{"compound": "V4N", "space_group": "Pm-3m, cubic", "system": "(110)-plane biaxial strain: +1%", "method": "MACE-MPA-0 (machine-learned potential)", "volume [Å³/atom]": 12.4}
{"compound": "CdSn5Te6", "space_group": "C2/m, monoclinic", "system": "ε_[010] = +2%, uniaxial", "method": "PET-OMat-S (machine-learned potential)", "volume [Å³/atom]": 32.4}
{"compound": "NaCl-type YS", "lab value": "volume = 20.65 Å³/atom (diffraction)", "method": "r2SCAN+SOC", "volume [Å³/atom]": 21.1}
{"compound": "C38H22", "space_group": "P2_1/c, monoclinic", "lab value": "volume = 10.64 Å³/atom (173 K, diffraction)", "method": "HSE06+D3", "volume [Å³/atom]": 10.5}
{"compound": "MgZrCoIn", "space_group": "P4222", "method": "PBEsol", "volume [Å³/atom]": 17.6}
{"compound": "CdPbAs2", "space_group": "Ama2", "method": "r2SCAN", "volume [Å³/atom]": 30.1}
{"compound": "ScTlF6", "space_group": "R-3, rhombohedral", "method": "HSE06", "volume [Å³/atom]": 17.4}
{"compound": "BaFe2P4O14", "space_group": "C2/c", "lab value": "volume = 12.44 Å³/atom (298 K, diffraction)", "method": "PBEsol", "remark": "not the ground state", "volume [Å³/atom]": 12.6}
{"compound": "Fe3Co3Pd4", "space_group": "P3m1", "method": "r2SCAN", "volume [Å³/atom]": 13.1}
{"compound": "Nb2CoAl3", "space_group": "R-3m", "method": "r2SCAN", "volume [Å³/atom]": 14.7}
{"compound": "Cr3V3Sb2", "space_group": "R32, rhombohedral", "method": "MS-PBEl", "volume [Å³/atom]": 14.0}
{"compound": "Y6As5S", "space_group": "C2/m", "system": "+3% biaxial strain in the (001) plane", "method": "SevenNet-0 (machine-learned potential)", "volume [Å³/atom]": 25.1}